Q: What does PBE+U give for LuCuCr3O8 [P3m1]?
A: The energy of formation is -2.2 eV per atom.

Task: estimate the DFT (PBE) result for the cadmium mercury zinc sulfide CdHgZnS$_{3}$ [P3m1, trigonal].
Answer: mean electron mass 0.08 electron masses

Q: What does DFT-LDA give for LiInOTe [Pmm2, orthorhombic]?
A: The transverse speed of sound in a polycrystal is 1.547 km/s and the elastic Debye temperature is 190.6 K.

Task: estimate the DFT-LDA result for VHfCN [R3m, rhombohedral] (+2% uniaxial strain along [1-100]).
Answer: theoretical band gap 0.0 eV

Q: What does r2SCAN meta-GGA give for Al$_{2}$NP [P3m1, trigonal] (+1% biaxial strain in the (0001) plane)?
A: The strain normal to the (0001) plane is -0.496 %.

Task: estimate the DFT (PBEsol) result for hafnium zirconate (HfZrO$_{4}$) [P-4m2, tetragonal] (-2% uniaxial strain along [001]).
Answer: static permittivity 46
Measurements on Hf0.5Zr0.5O2 (ferroelectric orthorhombic, Pca21) find a static permittivity of 40 (film, 10 nm, C-V measurement).

Q: What does r2SCAN meta-GGA give for the sodium vanadium fluoride Na$_{2}$VF$_{6}$ [C2/m, monoclinic]?
A: The theoretical band gap is 0.7 eV.

Task: estimate the DFT (PBE) result for the yttrium indium gallium nitride YIn$_{2}$GaN$_{4}$ [Cm, monoclinic].
Answer: theoretical smallest direct gap 0.565 eV

Q: What does DFT (PBE) give for MnGe$_{3}$SSe$_{3}$ [R3m, rhombohedral]?
A: The net moment is 0.6 μB per atom.

Q: What does SCAN give for the indium gallium bromide In$_{3}$GaBr$_{3}$ [Pm-3m, cubic]?
A: The density of states within about 0.2 eV of the Fermi level is 0.262 states/eV per atom.

Q: What does SevenNet-l3i5 (machine-learned potential) give for In4P2AsSb [R3m]?
A: The volume is 30 Å³ per atom.

Q: What does DFT (PBEsol) give for the iridium platinum silicide IrPtSi$_{2}$ [Pmc2$_{1}$, orthorhombic]?
A: The volume is 14 Å³ per atom.

Q: What does HSE06@PBE give for Pb$_{4}$HfZrSn$_{2}$O$_{12}$ [Amm2, orthorhombic] (+1% biaxial strain in the (100) plane)?
A: The theoretical smallest direct gap is 3.565 eV.

Q: What does PW91 give for the cobalt nickel silicide CoNi$_{3}$Si$_{2}$ [P-3m1, trigonal] (remark: doubtful: the average over energy may be far from the value at the Fermi level itself, and can even change the other way)?
A: The density of states within about 0.2 eV of the Fermi level is 0.563 states/eV per atom.

Task: estimate the DFT-LDA result for BiAlO3 [R3m] (-2.4% biaxial strain in the (0001) plane).
Answer: volume 10 Å³ per atom

Task: estimate the PET-OMat-S (machine-learned potential) result for intermetallic Ag$_{3}$Sn [Fm-3m, cubic].
Answer: volume 20 Å³ per atom
As measured, Ag3Sn (Pmmn) has a volume of 18.49 Å³/atom (diffraction).

Q: What does DFT (PBEsol) give for FeSi-type ruthenium monosilicide (remark: without LO-TO splitting)?
A: The top optical phonon is 447 cm⁻¹.

Q: What does HSE06@PBE give for the magnesium zinc oxide Mg$_{5}$ZnO$_{6}$ [C2/m, monoclinic] (-2.4% uniaxial strain along [100])?
A: The theoretical band gap is 5.6 eV.

Q: What does DFT (PBE) give for intermetallic Ru$_{3}$Co$_{5}$ [Pmm2, orthorhombic]?
A: The volume is 12 Å³ per atom.

Q: What does DFT (PBEsol) give for Sn2SSe [R-3m] (at 0.5 GPa)?
A: The volume is 25 Å³ per atom.

Task: estimate the DFT-LDA result for tetradymite-type Sb$_{2}$SeTe$_{2}$.
Answer: energy of formation -0.2 eV per atom

Task: estimate the HSE06@PBE result for perovskite barium zirconium trisulfide.
Answer: theoretical band gap 1.7 eV
Measurements on BaZrS3 (Pnma) find a band gap of 1.7 eV (distorted perovskite, powder, photoluminescence and diffuse reflectance).

Task: estimate the PET-MAD-S 1.6 (machine-learned potential) result for HfScW2Mo2 [Imm2].
Answer: energy of formation -0.1 eV per atom

Q: What does MACE-MPA-0 (machine-learned potential) give for HfTi$_{6}$C$_{2}$N$_{5}$ [R3m, rhombohedral] (-3.6% biaxial strain in the (0001) plane, other dimensions held)?
A: The energy relative to the unstrained cell is 55.44 meV/atom and the mean in-plane stress, positive in tension is -26.48 GPa.

Task: estimate the DFT (PBE) result for intermetallic HfMn$_{6}$Ga$_{4}$Al$_{2}$ [Immm, orthorhombic].
Answer: volume 14 Å³ per atom

Task: estimate the DFT (PBE) result for LaY3Co4Si4 [P4mm].
Answer: largest spin moment on one atom 0.400 μB

Q: What does DFT (PBEsol) give for SnSiO4 [Cmmm] (-0.5% biaxial strain in the (001) plane) (remark: without LO-TO splitting)?
A: The top optical phonon is 838 cm⁻¹.

Q: What does DFT (PBE) give for Li$_{2}$TaAsO$_{6}$ [P4/m, tetragonal]?
A: The lowest optical phonon at the zone centre (negative if imaginary) is -211.4 cm⁻¹.

Q: What does DFT (PBE) give for the gallium aluminum oxide GaAlO$_{3}$ [R3, rhombohedral]?
A: The theoretical band gap is 3.7 eV.
Experiment gives GaAlO3 (alloy, R-3c) a band gap of 6.45 eV (film, XPS energy-loss onset).

Task: estimate the GFN1-xTB (tight binding) result for the hafnium zirconium sulfide HfZr$_{3}$S$_{8}$ [I-42m, tetragonal].
Answer: volume 21 Å³ per atom

Q: What does DFT (PBEsol) give for intermetallic Ru$_{2}$PtNi [P4/mmm, tetragonal]?
A: The lattice constant a is 3.706 Å, the lattice constant c is 3.817 Å, the density is 14.44 g/cm³, the mean distance to the nearest neighbour is 2.621 Å, the shortest distance from Pt to its first shell of neighbours is 2.621 Å and the longest distance from Pt to its first shell of neighbours is 2.660 Å.

Q: What does DFT (PBE) give for intermetallic NiCu$_{3}$ [R-3m, rhombohedral] (+1% biaxial strain in the (0001) plane) (remark: doubtful)?
A: The strain normal to the (0001) plane is -0.712 %.